Computed values

Experiment gives CoPd (alloy, Fm-3m) a saturation moment per atom of 1.165 μB (magnetic induction).
Task: estimate the DFT (LDA) result for CoPd (space group R-3m, No. 166).
Answer: net moment 1.0 μB/atom

Task: estimate the DFT-PBE result for Cs2MnH3F3 (space group Fmm2).
Answer: net moment 0.3 μB/atom

Q: What does RPBE give for the FeNiB2 (110) surface (space group Amm2, No. 38) (6.2 Å film)?
A: The net moment is 0.1 μB/atom.

Q: What does DFT-PBE give for LaMnFeGe2 (space group I-4m2)?
A: The net moment is 0.5 μB/atom.

Task: estimate the DFT-PBEsol result for YMn6Sn6 (space group P6/mmm, No. 191).
Answer: net moment 1.0 μB/atom

Task: estimate the DFT-PBEsol result for the (110) surface of TiWNi2 (space group P4/mmm) (7.5 Å film).
Answer: net moment 0.0 μB/atom

Task: estimate the DFT-PBEsol result for the VTiO4 (010) surface (space group Cmmm, No. 65) (13.0 Å film).
Answer: net moment 0.2 μB/atom

Q: What does DFT-PBEsol give for the (110) surface of IrCo2Ga3 (space group P4/mmm) (4.1 Å film)?
A: The net moment is 0.3 μB/atom.

Task: estimate the DFT-r2SCAN result for ordered CoGe0.4Si0.6 (space group P4/mmm, No. 123).
Answer: net moment 0.4 μB/atom

Q: What does DFT-PBEsol give for FeCo2Ni (space group Pmm2)?
A: The net moment is 1.5 μB/atom.

Measurements on Co (phase not stated) find a saturation moment per atom of 1.72 μB (saturation, low temperature).
Task: estimate the DFT (LDA) result for dhcp Co (space group P6_3/mmc, No. 194).
Answer: net moment 1.6 μB/atom

Q: What does DFT-r2SCAN give for the Fe3Ge (111) surface (space group Pm-3m, No. 221) (8.4 Å film)?
A: The net moment is 1.9 μB/atom.

Q: What does DFT-r2SCAN give for NiAs-type CrSb (remark: doubtful: a reported test of magnetic order or of stability may not show what is said of it)?
A: The net moment is 1.5 μB/atom.

Q: What does DFT (LDA) give for the KTiSe2 (11-20) surface (space group R3m, No. 160) (7.5 Å film)?
A: The net moment is 0.2 μB/atom.

Task: estimate the DFT-PBE result for a (001) film of CrO2 (about 7 Å thick).
Answer: net moment 0.7 μB/atom

Task: estimate the DFT-PBE result for the Fe3CoNi2 (110) surface (space group Pmmm, No. 47) (4.1 Å film).
Answer: net moment 1.9 μB/atom

Q: What does PW91 give for the FeCoPd2 (110) surface (space group Pmmm, No. 47) (6.6 Å film)?
A: The net moment is 1.5 μB/atom.

Task: estimate the vdW-DF-cx result for the FePtNi2 (110) surface (space group Pmmm, No. 47) (4.1 Å film).
Answer: net moment 1.2 μB/atom

Task: estimate the DFT (LDA) result for the RhCo2 (010) surface (space group Immm, No. 71) (9.0 Å film).
Answer: net moment 1.5 μB/atom

Q: What does DFT-PBEsol give for gamma′-Co3Al?
A: The net moment is 1.0 μB/atom.

Q: What does DFT (LDA) give for a sheet of ScVTe10 (space group Amm2) (1 layer) (remark: doubtful)?
A: The net moment is 0.1 μB/atom.

Task: estimate the DFT (LDA) result for the CrMo3C2N2 (11-20) surface (space group P-3m1, No. 164) (4.2 Å film).
Answer: net moment 0.1 μB/atom

Task: estimate the DFT-PBE result for Fe4AlGaO8 (space group F-43m).
Answer: net moment 1.3 μB/atom

Task: estimate the DFT (LDA) result for TiAu2 (space group I4/mmm, No. 139).
Answer: net moment 0.0 μB/atom